Computed values

At the HSE06+D3 level, I-copper tungsten sulfide shows a computed smallest valence-to-conduction band separation at the same k-point of 2.66 eV, a computed fundamental gap including spin–orbit effects of 2.24 eV, a volumetric mass density of 5.17 g/cm^3 and an energy above the convex hull of competing phases of 112 meV per atom. Experiment gives Cu2WS4 (I-42m) an optical gap of 2.1 eV (roughly, at an unstated temperature, by diffuse reflectance, on a powder).